Task: estimate the HSE result for Mg₂EuSb₂ [P3̄m1].
Answer: theoretical minimum direct band gap 1.75 eV

Task: estimate the HSE result for VScO₄ [Cmcm].
Answer: theoretical minimum direct band gap 4.64 eV and theoretical energy gap including spin-orbit interaction 4.63 eV
In experiments on VScO4 (I41/amd), the optical gap is 3.49 eV (77 K, lowest band of the luminescence excitation spectrum).

Task: estimate the HSE result for Cu2ZnSiSe2S2 [Fmm2].
Answer: theoretical minimum direct band gap 1.99 eV and theoretical energy gap including spin-orbit interaction 1.98 eV

Q: What does HSE give for Pt₂NaSe₃ [P6₃mc]?
A: The theoretical minimum direct band gap is 1.70 eV, the theoretical energy gap including spin-orbit interaction is 1.54 eV and the theoretical E_g^dir (with SOC) is 1.57 eV.

Q: What does r2SCAN+rVV10 give for NpAuCl₆ [P1̄]?
A: The theoretical minimum direct band gap is 1.04 eV and the theoretical energy gap including spin-orbit interaction is 0.79 eV.

Q: What does HSE give for VO₂ [P1̄]?
A: The theoretical minimum direct band gap is 2.23 eV.

Task: estimate the HSE result for RuKF₆ [R3̄m].
Answer: theoretical minimum direct band gap 3.91 eV

Q: What does r2SCAN+rVV10 give for MgI₂·8H₂O [Cmce]?
A: The theoretical minimum direct band gap is 4.46 eV and the theoretical energy gap including spin-orbit interaction is 4.17 eV.